Computed values

Task: estimate the PBE result for HfWO5 (Pmn21) (uniaxially strained by -3.6% along [100]).
Answer: lattice parameter along the a axis 3.722 Å, lattice constant b 3.952 Å, c 13.62 Å, volumetric mass density 7.329 g/cm^3, mean nearest-neighbor separation 1.897 Å and min. W–1NN distance 1.777 Å

Task: estimate the PBEsol result for La2GaAlO6 (P4/mmm) (P = 7.5 GPa) (remark: doubtful: the k-points may have missed a band edge, or a crossing of bands).
Answer: hole effective mass mh* harmonically averaged over directions 1.110 m0

Q: What does PBEsol give for a freestanding sheet of CrSbS3?
A: The lattice parameter along the a axis is 3.724 Å, the mean nearest-neighbor separation is 2.393 Å, the vertical distance between the top and bottom atoms is 6.231 Å, the min. S–1NN distance is 2.208 Å and the distance from sulfur to the furthest atom in its first coordination sphere is 2.625 Å.

Q: What does LAK give for Ti2HfCN2 (Imm2)?
A: The D(E) averaged from about 0.2 eV below to about 0.2 eV above EF is 0.343 states/eV per atom.

Task: estimate the PBEsol result for Na4HgAs2 (R-3m) (fixed Na4HgP2 cell) (remark: doubtful).
Answer: mean electronic dielectric constant ε∞ 6.958 and n_avg (long-wavelength limit, mean over directions) 2.638

Task: estimate the PBE+D3(BJ) result for TaNbS2Se2 (P-6m2) (fixed TaReS2Se2 cell).
Answer: D(E) averaged from about 0.2 eV below to about 0.2 eV above EF 0.850 states/eV per atom

Q: What does PBEsol give for HfSnO4 (P-4m2)?
A: The min. optical phonon freq. at Γ (imag. as negative) is 28.27 cm⁻¹.

Q: What does PBE+D3(BJ) give for AlCl3 (C2/m)?
A: The hole effective mass mh* harmonically averaged over directions is 1.585 m0.

Task: estimate the PET-OMat-S (machine-learned potential) result for Cs2PbGeI6 (P4/mmm).
Answer: GH 7.78 GPa, Hill Young's modulus EH 20.22 GPa, elastic stiffness constant C11 37.40 GPa, elastic stiffness constant C12 6.42 GPa, elastic stiffness constant C13 6.75 GPa and elastic stiffness constant C33 37.09 GPa

Q: What does PBE give for a sheet of WS2?
A: The EA is 3.91 eV.

Q: What does PBE+U give for Zn2Fe2Nb2O9 (Cc)?
A: The formation energy is -2.29 eV per atom.

Q: What does LDA (VWN) give for RuPd2NiSi4 (Pm) (+2.4% strain along the [100] axis, no transverse cell relaxation)?
A: The theoretical electronic band gap is 0.00 eV.

Q: What does PBE+D3(BJ) give for SnPtS2Se2 (P3m1)?
A: The V/N is 21.4 Å³ per atom.

Q: What does LDA give for PbZnSSe (Amm2) (fixed PbSnSSe cell)?
A: The theoretical electronic band gap is 0.00 eV.

Q: What does PBEsol give for Heusler FeCo2In (Fm-3m) (uniaxially strained by -2% along [111])?
A: The magnetization M is 1.27 μB per atom.

Task: estimate the PET-MAD-S 1.6+D3(BJ) (machine-learned potential) result for K5NaTe3 (P-62m).
Answer: min. optical phonon freq. at Γ (imag. as negative) -48.27 cm⁻¹

Task: estimate the PBE result for Sn4GeSTe4 (R3m) (+3% (11-20) biaxial strain).
Answer: V/N 31.9 Å³ per atom

Q: What does PBEsol give for MgRh2Al (Fm-3m)?
A: The V/N is 13.7 Å³ per atom.

Task: estimate the MACE-MPA-0 (machine-learned potential) result for Zr2TiNiSi4 (Pm) (-1.5% (100) biaxial strain).
Answer: V/N 15.2 Å³ per atom

Experimentally, CdAl2S4 (I-4) has a band gap of 3.82 eV (single crystal, 295 K, transmittance and reflectance).
Task: estimate the HSE06@PBE result for thiogallate-type CdAl2S4.
Answer: theoretical minimum vertical band gap 4.019 eV

Experiment gives ZrB2 (P6/mmm) a formation enthalpy of -78 kcal/mol (single crystal, 298.15 K).
Q: What does LDA give for AlB2-type ZrB2 (P6/mmm)?
A: The formation energy is -1.09 eV per atom.

Q: What does PBEsol give for YGaAl2N4 (P-42m) (fixed ScGaAl2N4 cell)?
A: The total (electronic + ionic) dielectric constant is 10.4.

Q: What does PBEsol give for Pb2HfSnO6 (Fm-3m)?
A: The CBM effective mass is 0.28 m0.

Task: estimate the PBE result for LaOH (Fddd) (P = 3 GPa).
Answer: CBM effective mass 0.56 m0

Q: What does PBE give for Ta2Sn (P63/mmc)?
A: The D(E) averaged from about 0.2 eV below to about 0.2 eV above EF is 0.823 states/eV per atom.

Task: estimate the PET-OMAD-S (machine-learned potential) result for BAs (Fm-3m).
Answer: formation energy 0.79 eV per atom

Q: What does PBEsol give for Ge3Si3N8 (R-3m) (uniaxially strained by -1.2% along [0001])?
A: The V/N is 9.0 Å³ per atom.

Task: estimate the PBE+D3 result for Na3HI2 (P4/mmm).
Answer: CBM effective mass 0.35 m0

Experimentally, unstrained InP (zinc blende (B3), F-43m) has a highest zone-centre phonon of 306.9 cm⁻¹ (confocal micro-Raman).
Task: estimate the PBEsol+D3(BJ) result for InP (ε_biax = +1% in the (001) plane, all other strains zero) (remark: without LO-TO splitting).
Answer: highest phonon wavenumber at q = 0 (without LO–TO splitting) 303 cm⁻¹

Q: What does PBEsol give for InGaO3 (R32) (-1% (0001) biaxial strain)?
A: The E_strain is 2.833 meV/atom and the average in-plane stress (tensile positive) is -3.836 GPa.

Q: What does PBEsol give for ScBN2 (P3m1) (remark: doubtful: the cell is unstable against strain in DFT)?
A: The elastic stiffness constant C11 is -222.3 GPa, the elastic stiffness constant C12 is 535.5 GPa, the elastic stiffness constant C13 is 150.1 GPa, the elastic stiffness constant C33 is 415.3 GPa and the elastic stiffness constant C44 is -124.9 GPa.

In experiments on Ta2O5 (Pmmm), the volume is 12.73 Å³/atom (diffraction).
Task: estimate the SevenNet-0+D3(BJ) (machine-learned potential) result for Ta2O5 (Cmmm).
Answer: V/N 14.0 Å³ per atom